Mg2YCo2 in I4/mmm
functional: HSE06 hybrid DFT
lowest optical phonon at the zone centre (negative if imaginary): 107.4 cm⁻¹

SnGeSTe in R3m, No. 160, +0.8% biaxial strain parallel to (0001)
functional: vdW-DF-C09
theoretical smallest direct gap: 0.213 eV

WRu2Cu in Pmmm, No. 47
functional: SOGGA11
theoretical band gap: 0.00 eV

CdPbAs2 in I-42d, No. 122
functional: HSE06 hybrid DFT
theoretical band gap: 0.00 eV

Ag2GeS2Te in Cmc21, No. 36
functional: DFT-LDA
volume: 23.7 Å³/atom

La2Co3AgSi4 in C222
functional: r2SCAN meta-GGA
density of states within about 0.4 eV of the Fermi level: 0.505 states/eV per atom
spin polarisation near the Fermi level: -6.52 %
highest zone-centre vibration of the computed cell: 361.1 cm⁻¹
largest spin moment on one atom: 1.349 μB

zinc-blende GaAs
functional: r2SCAN meta-GGA
lattice constant a: 5.667 Å
density: 5.280 g/cm³
mean distance to the nearest neighbour: 2.454 Å
shortest distance from Ga to another atom: 2.454 Å
measured: a = 5.653 Å (cubic zinc blende, XRD peak at bulk reference position), density = 5.34 g/cm³ (single crystal)

Al2BiSbO8 in Immm, No. 71
functional: MACE-MPA-0 (machine-learned potential)
remark: without LO-TO splitting
highest zone-center phonon frequency: 710 cm-1

HRhS2 in Pmn21, No. 31, -2% biaxial strain parallel to (010)
functional: PET-OMAD-S+D3(BJ) (machine-learned potential)
lowest optical phonon at the zone centre (negative if imaginary): 80.58 cm⁻¹

RuCuZn in P4/nmm, No. 129
functional: DFT (PBEsol)
volume: 12.7 Å³/atom

beta-CoGa, +2% biaxial strain parallel to (111)
functional: MACE-MPA-0 (machine-learned potential)
remark: without LO-TO splitting
highest zone-center phonon frequency: 218 cm-1

SnPtS4 in P-3m1, No. 164
functional: rev-vdW-DF2
bulk modulus: 42 GPa

ZrNiSi4 in R-3m
functional: DFT (PBEsol)
transverse speed of sound in a polycrystal: 4.009 km/s
elastic Debye temperature: 534.0 K

W2RhC in P63/mmc, No. 194
functional: r2SCAN meta-GGA
density of states within about 0.2 eV of the Fermi level: 0.566 states/eV per atom

Ga5As2Sb3 in R-3m, on the lattice of In5As2Sb3
functional: DFT (PBEsol)
mean distance to the nearest neighbour: 2.845 Å
mean distance from the Ga site to its 6 nearest neighbours: 2.953 Å

NbSi2C3 in Imm2, No. 44
functional: HSE06 hybrid DFT
remark: without LO-TO splitting
highest zone-center phonon frequency: 807 cm-1

δ-AuSn in P63/mmc, No. 194, uniaxial strain ε = -0.5% along [0001]
functional: rev-vdW-DF2
volume: 24.1 Å³/atom
measured: unstrained AuSn (P63/mmc): volume = 22.35 Å³/atom (diffraction)

SrMn2P2 in P-3m1, No. 164
functional: DFT (PBEsol)
remark: without LO-TO splitting
highest zone-center phonon frequency: 388 cm-1

MgCu3B in P63/mmc, No. 194
functional: r2SCAN meta-GGA
volume: 11.9 Å³/atom

K2TlPO4 in Imm2
functional: MACE-MPA-0 (machine-learned potential)
formation energy: -2.09 eV/atom

Mg2GaSi in Amm2, No. 38, uniaxial strain ε = -2.25% along [100]
functional: TM
density of states within about 0.2 eV of the Fermi level: 0.216 states/eV per atom
mean Fermi velocity: 8.401 10⁵ m/s
energy relative to the unstrained cell: 3.395 meV/atom
uniaxial stress, positive in tension: -2.846 GPa

Ta2O5 in Pmmn, +0.8% biaxial strain in the (100) plane
functional: PET-OMAD-S (machine-learned potential)
volume: 13.9 Å³/atom
measured: unstrained Ta2O5 (Pmmm): volume = 12.73 Å³/atom (diffraction)

MnSiO3 in R-3
functional: DFT (PBEsol)
largest spin moment on one atom: 4.093 μB

Pt3Se2S6 in P1, No. 1
functional: DFT (PBEsol)
remark: doubtful: the cell and its end members may not have kept one structure
energy of mixing from Pt3Se8 and Pt3S8 in the R-3 structure: -1.064 meV/atom

Pd2Ga2Ge in P-3m1, No. 164
functional: HSE06 hybrid DFT
lowest optical phonon at the zone centre (negative if imaginary): 88.64 cm⁻¹

WRu2Li in Fm-3m, No. 225, lattice fixed to that of WRu2Zn
functional: DFT-LDA
density of states within about 0.2 eV of the Fermi level: 0.743 states/eV per atom
mean Fermi velocity: 4.031 10⁵ m/s

CsRbSbF5 in Amm2, No. 38
functional: DFT-LDA
theoretical band gap: 4.62 eV

Cu4In in I4/m, No. 87
functional: r2SCAN meta-GGA
theoretical band gap: 0.00 eV

ZrPtPd2 in Cmcm, No. 63
functional: HISS
density of states within about 0.2 eV of the Fermi level: 0.201 states/eV per atom

Al2O3 in Cmc21, No. 36, +3% biaxial (001) strain at constant perpendicular cell length
functional: mBJ
theoretical smallest direct gap: 6.120 eV
measured: unstrained Al2O3 (α, R-3c): band gap = 8.8 eV (300 K)

HgBe3S2Se2 in Pmm2, +1.6% biaxial strain in the (001) plane
functional: GW (G0W0@PBE)
theoretical smallest direct gap: 2.532 eV

Cs3RbTe2 in P-4m2, +1.5% biaxial strain in the (001) plane, other dimensions held
functional: HSE06 hybrid DFT
remark: without LO-TO splitting
highest zone-center phonon frequency: 73 cm-1